DFT results

Compound, Space group, Case, Theory, Remark, Result, experiment
sodium copper carbide NaCuC₂, P4/mmm, "+2% biaxial strain in the (110) plane, other dimensions held", DFT-PBEsol, -, E(ε) − E(0) 10.14 meV atom⁻¹; mean in-plane normal stress in the tension-positive convention 4.526 GPa, -
Zr4Ta4Ag3Au, I4mm, -, rVV10, doubtful: it includes the strain energy of another functional's geometry, ΔEf -0.11 eV/atom, -
Au₂Cs₃Cl₂Br₃, I4/mmm, -, MACE-MPA-0 (machine-learned potential), -, mean atomic volume 39.6 Å³/atom, -
intermetallic NbAgAu, P6₃/mmc, -, MACE-MPA-0 (machine-learned potential), without LO-TO splitting, highest phonon wavenumber at q = 0 (without LO–TO splitting) 189 1/cm, -
RuGa2, Fddd, "+2% biaxial strain in the (100) plane, other dimensions held", r²SCAN-L, doubtful: the gap is so narrow that the bands may be crossed or inverted, computed bandgap energy 0.08 eV, unstrained RuGa2 (Fddd): band gap = 0.42 eV (thermal gap)
ZrZn2Ge, P4/mmm, -, DFT-HSE06, without LO-TO splitting, highest phonon wavenumber at q = 0 (without LO–TO splitting) 243 1/cm, -
SrRh2B2N, I4/mmm, -, DFT-r2SCAN, -, phonon-limited basal-plane resistivity at room temperature 10.41 micro-ohm cm; 300 K lattice-scattering resistivity along c 64.84 micro-ohm cm; λep 0.337; electronic mean free path at room temperature 12.99 nm, -
cobalt niobium oxide CoNbO₃, R-3, -, SCAN+rVV10, not the ground state, largest atomic spin magnetic moment 2.047 μB, -
B₃P₂Sb, Imm2, -, DFT (LDA), -, computed minimum direct energy gap 0.790 eV, -
calcium zirconium hydride CaZrH₆, Fm-3m, -, DFT-HSE06, -, computed minimum direct energy gap 3.682 eV; harmonic mean of the directional hole effective masses 0.921 m0, -
VTaHf₂S₄Se₄, C2/m, -, DFT-r2SCAN, doubtful: it includes the strain energy of another functional's geometry, ΔEf -1.33 eV/atom, -
intermetallic Ag₃Pt₅, Amm2, -, EAM (force field), -, lowest zone-center optical phonon frequency (negative if imaginary) 67.17 1/cm, -
strontium telluride SrTe, P6₃/mmc, -, DFT-HSE06, doubtful: it includes the strain energy of another functional's geometry, relative energy (rocksalt phase = 0) 59.84 meV atom⁻¹, -
magnesium cadmium selenide MgCd₂Se₃, P6₃mc, -, DFT-r2SCAN, -, lattice parameter a 4.301 Å; c 20.98 Å; ρ_calc 4.802 g cm⁻³; avg. NN distance rNN 2.617 Å, -
copper oxide CuO, P3₂21, -, rVV10, -, mean atomic volume 10.0 Å³/atom, CuO (C2/c): volume = 10.13 Å³/atom (diffraction)
Cd₂Zn₂Se₃Te, Pm, -, DFT-HSE06, -, ΔEf -0.71 eV/atom, -